Calculated properties

Zr<sub>6</sub>SiAs<sub>2</sub> in P-62m, hexagonal by GGA-PBEsol -> volume 19.3 A^3/atom
In<sub>3</sub>GeN in Pm-3m, cubic, at 12 GPa by GGA-PBEsol -> volume 17.7 A^3/atom
CsRbCa<sub>2</sub>Sb<sub>2</sub> in P4mm, tetragonal by GGA-PBEsol -> volume 40.7 A^3/atom
Co<sub>3</sub>SiGe<sub>2</sub> in P-3m1, trigonal by LDA (remark: doubtful) -> volume 11.2 A^3/atom
YCuSnS3 in P21/m, No. 11, under biaxial strain of +3% in the (001) plane by r²SCAN -> volume 22.8 A^3/atom
Be3HgZn3Se7 in R3m by r²SCAN -> volume 21.2 A^3/atom
MnRuIr<sub>4</sub> in P2/m, monoclinic by r²SCAN (remark: doubtful) -> volume 14.0 A^3/atom
LaRh<sub>2</sub>P in Cmmm, orthorhombic by MS0 -> volume 18.1 A^3/atom
CSi7 in P-4m2, -1.5% uniaxial strain along [110] by r²SCAN -> volume 17.2 A^3/atom
LaSiO in R-3m, rhombohedral by GGA-PBEsol -> volume 19.6 A^3/atom
TaPtSi in Pnma by GAM -> volume 14.8 A^3/atom
InAl3P3As in P3m1 by GGA-PBEsol -> volume 22.2 A^3/atom
Cu<sub>6</sub>TiWSe<sub>8</sub> in F-43m, cubic by PET-OMAD-S (machine-learned potential) -> volume 21.1 A^3/atom
Lu2Nb2O7 in Fd-3m by GGA-PBEsol -> volume 11.8 A^3/atom
Hg<sub>3</sub>CdS<sub>2</sub>Se<sub>2</sub> in Cmm2, orthorhombic by GGA-PBEsol -> volume 27.0 A^3/atom
SrPbH2O2ClBr in P3m1, +0.8% uniaxial strain along [11-20] by MS1 -> volume 19.9 A^3/atom
Ca2Y4Au4ZnAgIn6 in Imm2 by HSE -> volume 23.1 A^3/atom
SnCdSeTe in P6<sub>3</sub>mc, hexagonal by r2SCAN+rVV10 -> volume 33.1 A^3/atom
Zn<sub>4</sub>Hg<sub>3</sub>Se<sub>3</sub>Te<sub>4</sub> in R3m, rhombohedral by Stillinger-Weber (force field) -> volume 27.7 A^3/atom
PdNb<sub>2</sub>Se<sub>6</sub> in C2/m, monoclinic, +0.75% biaxial strain in the (100) plane by rev-vdW-DF2 -> volume 21.7 A^3/atom
RbCaSbBr<sub>6</sub> in P-31c, trigonal by r²SCAN -> volume 39.3 A^3/atom
LaY3Ag2 in P4/mmm, +2.4% uniaxial strain along [110] by PBEsol+SOC -> volume 26.5 A^3/atom
BaCaCuZn4Ge3 in P-4m2, no. 115, under biaxial strain of +3% in the (001) plane by HSEsol -> volume 20.0 A^3/atom
L10 MnGa, +3% uniaxial strain along [110] by GGA-PBEsol (remark: not the ground state) -> volume 12.8 A^3/atom
CuAgAl2Te4 in Ama2 by GGA-PBEsol -> volume 28.6 A^3/atom
CuGa<sub>3</sub>As<sub>2</sub>Se<sub>2</sub> in P-4m2, tetragonal by HSE -> volume 22.6 A^3/atom
Ir5Ni in Amm2, at 8 GPa by MACE-MPA-0 (machine-learned potential) -> volume 13.7 A^3/atom
EuHg in Pm-3m, cubic by HSE12s -> volume 31.6 A^3/atom; vs observed: volume = 29.21 Å³/atom (diffraction)
CaCu4In in F-43m, at 6 GPa by PET-OMAD-S (machine-learned potential) -> volume 14.3 A^3/atom
BaPbTi<sub>2</sub>O<sub>6</sub> in Amm2, orthorhombic, +1.6% uniaxial strain along [010] by PET-OMAD-S (machine-learned potential) -> volume 12.7 A^3/atom
Ta2CoIrGe2 in Pmc21 by GGA-PBEsol -> volume 14.5 A^3/atom
24R-SiC in R3m by GGA-PBEsol -> volume 10.4 A^3/atom; vs observed: volume = 10.37 Å³/atom (24-layer polytype, diffraction)